First-principles data

We ran GGA-PBEsol on Zr3NbAl2C2 [P3m1] (with the lattice vectors of Zr3NbIn2C2) and found that its bulk modulus is 107 GPa.

We ran rev-vdW-DF2 on Ti2MoSe2Te4 [P3m1] (with the lattice vectors of Ta2MoSe2Te4) and found that its density of states within about 0.2 eV of the Fermi level is 0.503 states/eV per atom.

We ran DFT-LDA on ordered CuIn0.25Ga0.25Al0.5S2 [Amm2] (uniaxially strained by +1% along [100]) and found that its theoretical smallest direct gap is 0.593 eV.

When ordered Sc2Si0.5Ge0.5O5 [I-4m2] is calculated with RS-DDH, the theoretical band gap is 5.4 eV.

When PbSnMg2Se4 [R3m] is calculated with PET-OMat-S (machine-learned potential), the lowest optical phonon at the zone centre (negative if imaginary) is 45.83 cm⁻¹.

We ran GGA-PBEsol on U3Si [I4/mmm] and found that its energy of formation is -0.2 eV per atom. When U3Si (I4/mcm) is measured, the formation enthalpy is -100 kJ/mol (fluorine bomb calorimetry).

We ran HSE06@PBE on KO3I [P2_1/m] and found that its theoretical smallest direct gap is 4.093 eV. Measurements on KO3I (P1) find an optical gap of 4.02 eV (single crystal, 298 K, optical absorption edge).

When TiZr3S4Se4 [P3m1] is calculated with r²SCAN (remark: doubtful: it includes the strain energy of another functional's geometry), the energy of formation is -1.4 eV per atom.